Simulation summary

r2SCAN+U gives CaCuF₄ (I4/mcm, No. 140) a magnetic moment per atom of 0.00 μB/atom.

r2SCAN+D4 gives a (331)-oriented surface of BN (boron nitride) (F4̄3m, No. 216) (remark: may be polar) a surface formation energy of 4.30 J/m^2.

r2SCAN gives ZnAl2As2Te (Cmc21) a B0 of 65 GPa.

In experiments on InPO4 (Cmcm), the band gap is 4.5 eV (orthorhombic). HSEsol predicts that CrVO4-type indium phosphate has a calculated energy band gap of 4.58 eV.

DD-r2SCANH gives CaBe₂Al₂N₄ (P4/m, No. 83) an offset of the lowest direct gap above the band gap computed with DD-r²SCANH of 0.26 eV.

r2SCAN predicts that NiHg₂O (R3m, No. 160) (remark: the magnetic order is undecided) has a largest local moment of 1.42 μ_B, a μ0M of 0.31 T and an abs(P(EF)) of 1 %.

HSE06 predicts that NaAcTeSe (R3m, No. 160) has a calculated energy band gap of 2.62 eV.

r2SCAN+rVV10 gives NaNbSe2 (P63/mmc) a formation energy from the elements of -1.19 eV/atom.

HSE06 gives Ni₂Cu₂Zn₃Sn (R3̄m, No. 166) a formation energy from the elements of -0.17 eV/atom.

r2SCAN+rVV10 predicts that Sr2ZnIrO6 (I4/m) has a density of 7.19 g/cc, a formation energy ΔEcp relative to the most competing phases of -35 meV atom⁻¹ and a cohesive energy Ec of 5.09 eV/atom.

the study of doping limits (r2SCAN+rVV10, against HSE06's band edges) gives TaO2Cl (Cmcm) a depth of the n-type pinning level below the bottom of the conduction band of -0.28 eV.

r2SCAN+rVV10 gives CdSiN₂ (Pna2₁, No. 33) a formation energy from the elements of -0.79 eV/atom.

r2SCAN gives Ti₂MoB₄C (R3̄m, No. 166) a cell volume per atom of 8.9 A^3/atom.

r2SCAN+rVV10 predicts that the (101) surface of TbEr3Br6 (P2/m) (remark: 4f levels left out) has a semilocal IP of 4.26 eV and an electron affinity χ from a semilocal functional of 3.33 eV.

r2SCAN gives Sc₃GeN₃ (P2₁/m, No. 11) a density of 4.49 g/cc, a formation energy ΔEcp relative to the most competing phases of 247 meV atom⁻¹, a cohesive energy Ec of 5.95 eV/atom and a D(EF) of 0.06 per eV per atom.

r2SCAN predicts that Sr2CeRuO6 (P21/c) has a density of 6.05 g/cc, a formation energy ΔEcp relative to the most competing phases of 33 meV atom⁻¹ and a cohesive energy Ec of 5.82 eV/atom.

r2SCAN gives La47Ni15InN (Cm) a density of 6.48 g/cc, a formation energy ΔEcp relative to the most competing phases of 36 meV atom⁻¹, a cohesive energy Ec of 4.29 eV/atom and a D(EF) of 1.02 per eV per atom.

r2SCAN+rVV10 predicts that In₄Ga₃O₉(AsO₄) (R3, No. 146) has a density of 5.64 g/cc, a formation energy ΔEcp relative to the most competing phases of 131 meV atom⁻¹ and a cohesive energy Ec of 4.65 eV/atom.

r2SCAN+D4 predicts that Ta₄Se₉ (P3m1, No. 156) (spin-restricted) has a density of 7.14 g/cc and a D(EF) of 0.633 per eV per atom.

As measured, TeO2 (P41212) has a volume of 14.70 Å³/atom (diffraction). r2SCAN+rVV10 predicts that TeO2 (P3221) has a cell volume per atom of 15.0 A^3/atom.

r2SCAN gives Cr₄ZrN₅ (P6₃/mmc, No. 194) a density of 6.43 g/cc, a formation energy ΔEcp relative to the most competing phases of 50 meV atom⁻¹, a cohesive energy Ec of 5.39 eV/atom and a D(EF) of 0.00 per eV per atom.

vdW-DF3-opt2 gives a (0001)-oriented surface of Pb₃Ta₂S₄ (R3̄m, No. 166) a surface formation energy of 0.45 J/m^2.

r2SCAN gives Ag₂GaAl₂C (P3̄m1, No. 164) a magnetic moment per atom of 0.00 μB/atom.

HSE06 gives KLiO (Pnma) a calculated direct gap Eg^dir of 4.13 eV, a density of 2.27 g/cc and a formation energy ΔEcp relative to the most competing phases of 4 meV atom⁻¹.

HSE06 gives NaOH·H2O (P-1) a calculated energy band gap of 6.19 eV.

r2SCAN predicts that a (102)-oriented surface of FeCoGe₂ (P2₁, No. 4) has a surface formation energy of 1.22 J/m^2.

r2SCAN+U predicts that Ni2GeO4 (Imma) has a density of 5.94 g/cc and a formation energy ΔEcp relative to the most competing phases of 18 meV atom⁻¹.

r2SCAN predicts that a neutral Va_O center in La₂Ir₂O₇ (Imma, No. 74) (O-rich limit) has a formation enthalpy of 3.68 eV.

r2SCAN predicts that NbSiBi (P4/nmm, No. 129) has a cell volume per atom of 19.6 A^3/atom.

LDA predicts that MoIrPt₇ (Fmm2, No. 42) has a magnetic moment per atom of 0.00 μB/atom.

HSE06 gives ScB₁₃C (Ima2, No. 46) a calculated direct gap Eg^dir of 1.40 eV.

r2SCAN+rVV10 gives Be3SiPS2Cl3 (Fmm2) a cell volume per atom of 18.2 A^3/atom.